Calculated properties

PBEsol predicts that chalcopyrite AGSe has a bulk modulus B of 60 GPa. Experiment gives AgGaSe2 (I-42d) a bulk modulus of 54.8 GPa (chalcopyrite). PBE+D3(BJ) gives brucite MgH2O2 (P-3m1) (+0.5% uniaxial strain along [11-20]) a bulk modulus B of 57 GPa. Experimentally, MgH2O2 (brucite (CdI2-type, trigonal), P-3m1) has a bulk modulus of 39.6 GPa (300 K, synchrotron powder X-ray diffraction under pressure). PET-OMat-S (machine-learned potential) predicts that TaSi2C3 (P3m1) has a bulk modulus B of 197 GPa. r2SCAN predicts that NbTi3N4 (P4/mmm) has a bulk modulus B of 303 GPa. PET-OMat-S (machine-learned potential) predicts that Ti3Co (P4/mmm, No. 123) has a bulk modulus B of 128 GPa. PET-OMAD-S (machine-learned potential) predicts that Ba2PI (R-3m, No. 166) has a bulk modulus B of 25 GPa. PET-OMAD-S (machine-learned potential) predicts that MoNiAl2 (Fm-3m) has a bulk modulus B of 161 GPa. PET-OMat-S (machine-learned potential) gives NbWAl6 (Cmmm) a bulk modulus B of 132 GPa. PBEsol gives KCdAs (P4/nmm) a bulk modulus B of 30 GPa. PET-OMAD-S (machine-learned potential) predicts that ordered InSb0.5P0.5 (P-4m2, No. 115) has a bulk modulus B of 51 GPa. PBEsol gives LiKTe (P4/nmm, No. 129) a bulk modulus B of 22 GPa. MACE-MPA-0 (machine-learned potential) predicts that Nb2TaWC4 (P4/mmm, No. 123) has a bulk modulus B of 369 GPa. r2SCAN+rVV10 gives TaKS3 (Pm-3m, No. 221) a bulk modulus B of 92 GPa. PBEsol gives ScAlN2 (R3m) (+0.5% uniaxial strain along [1-100]) a bulk modulus B of 165 GPa. PBEsol gives Ta2VB6 (R-3m) a bulk modulus B of 310 GPa. PBEsol gives BeCd2Se3 (I-4m2, No. 119) a bulk modulus B of 59 GPa. PBEsol gives CuAu-ordered Ga0.5Al0.5N (+2.4% equibiaxial strain in (001)) a bulk modulus B of 179 GPa. PET-OMAD-S (machine-learned potential) gives calcite-type aluminum orthoborate a bulk modulus B of 204 GPa. In the lab, it shows a bulk modulus of 207.2 GPa (synchrotron powder XRD in a diamond anvil cell at room temperature). PET-OMAD-S (machine-learned potential) predicts that VGeSi (I4mm, No. 107) has a bulk modulus B of 158 GPa. PBEsol gives AlB2-type ScB2 (P6/mmm) a bulk modulus B of 200 GPa. When ScB2 (P6/mmm) is measured, the bulk modulus is 196 GPa (powder, high-pressure X-ray diffraction). r2SCAN predicts that AlMo2Ti (P4/mmm, No. 123) has a bulk modulus B of 167 GPa. LDA predicts that Zn2AgAu (Fm-3m, No. 225) has a bulk modulus B of 147 GPa. PET-OMAD-S (machine-learned potential) gives K2HCl (P4/mmm, No. 123) a bulk modulus B of 16 GPa. PBEsol predicts that Al2RhMo (P4/mmm, No. 123) has a bulk modulus B of 193 GPa. PET-OMAD-S (machine-learned potential) predicts that Ag3NaCl4 (Pm-3m, No. 221) has a bulk modulus B of 48 GPa. PBEsol predicts that stishovite (silicon dioxide) (-1% [100] uniaxial strain) has a bulk modulus B of 302 GPa. In the lab, unstrained SiO2 (stishovite, P42/mnm) shows a bulk modulus of 306 GPa (isothermal). PET-OMAD-S (machine-learned potential) predicts that Nb2MoB6 (R-3m) has a bulk modulus B of 256 GPa. PBEsol predicts that MgCa2C3N6 (C2/m, No. 12) has a bulk modulus B of 83 GPa. PBEsol gives InNaSe2 (R-3m, No. 166) a bulk modulus B of 42 GPa. PET-OMAD-S (machine-learned potential) predicts that Ga3BAs4 (P-43m, No. 215) has a bulk modulus B of 75 GPa. PBEsol predicts that AuCu2In (P3m1) has a bulk modulus B of 119 GPa. PBEsol gives α-sodium cobalt oxide a bulk modulus B of 152 GPa.